DFT results

[PET-OMat-S (machine-learned potential)] D03 Mn₃Ga (space group Fm3̄m, No. 225), under 4 GPa pressure: enthalpy relative to the P63/mmc structure = -13.70 meV/atom
[PBEsol] Si-III: lowest optical phonon at the zone centre (negative if imaginary) = 149.2 cm⁻¹
[r2SCAN] Ga₃InAs₄ (gallium indium arsenide) (space group P3m1, No. 156): volume = 24 Å³ per atom
[r²SCAN+rVV10] Sr (space group Im3̄m, No. 229), under biaxial strain of +0.75% in the (111) plane: volume = 56 Å³ per atom; vs measured: unstrained Sr (Fm-3m): volume 56.32 Å³/atom (diffraction)
[mBEEF] Ga₈P₂As₄BiSb (space group I4̄2m, No. 121) (remark: doubtful: it includes the strain energy of another functional's geometry): formation energy = -0.3 eV per atom
[r2SCAN] SrLi₆Zn₄ intermetallic (space group P6̄m2, No. 187): formation energy = -0.1 eV per atom
[r2SCAN] Ge2Sn2STe3 (space group P4/mmm): lattice constant a = 4.272 Å, lattice constant c = 12.17 Å, density = 5.964 g/cm³, mean distance to the nearest neighbour = 2.953 Å
[PBEsol] Co₃Cu₂ intermetallic (space group R3̄m, No. 166): volume = 11 Å³ per atom